First-principles data

Calculations on the Mo2Cs3O8(11-1) surface [No. 12] (on: anion) with r2SCAN+U yield a H adsorption energy at an anion site of -1.77 eV.
With r2SCAN+rVV10, we obtain for BiAs3O6 [No. 212] an incompressibility of 22 GPa.
Calculations on ZrCuCsS3 [No. 63] with r²SCAN yield an incompressibility of 44 GPa.
Calculations on a V_Re× center in Re3B4 [No. 63] with r2SCAN with the RPA's correction yield a formation energy of a neutral vacancy of the least electronegative element, including the random phase approximation correction of 4.85 eV.
Calculations on MAX-phase AlCr2C with r²SCAN yield an incompressibility of 167 GPa. Experiment gives it a bulk modulus of 138 GPa (polycrystal, ultrasonic speeds of sound).
With r²SCAN, we obtain for La4Ga4H [Cm] an E_form of -0.71 eV per atom.
With r2SCAN+rVV10, we obtain for PtTe [No. 131] a net magnetic moment μ of 0.00 μB/atom.
Calculations on ZrO3H2 [No. 14] with PBE0 yield an E_form of -2.28 eV per atom. When ZrO3H2 (phase not stated) is measured, the formation enthalpy is -338 kcal/mol (298 K).
Calculations on Rh2Rb3I9 [No. 160] with vdW-DF-cx yield a net magnetic moment μ of 0.00 μB/atom.
Calculations on In2HgTe2 [No. 11] with r2SCAN+rVV10 yield a mean atomic volume of 30.1 Å³ per atom.
Calculations on the Pt4ThBa(100) surface [No. 216] with r²SCAN yield a WF of 2.50 eV.
With HSEsol, we obtain for In14ZnSr8GeSe16S16 [No. 6] a mean atomic volume of 26.6 Å³ per atom.